First-principles data

## Sn2SSe in Pmm2
DFT-LDA results
energy of formation: -0.42 eV per atom

## alpha-copper indium diselenide
r2SCAN meta-GGA results
volume: 24.6 Å³ per atom
lab value: volume 24.30 Å³/atom (293 K, diffraction)

## YCrO₃ (yttrium chromite) in R3̄c, under biaxial strain of -1.5% in the (0001) plane
r2SCAN meta-GGA results
computed smallest direct gap: 2.550 eV

## LiGaO₂ (lithium gallate) in I4₁/amd, cell parameters taken from LiInO₂
DFT (PBE) results
mean distance to the nearest neighbour: 2.048 Å
mean distance from the Ga site to its 6 nearest neighbours: 2.141 Å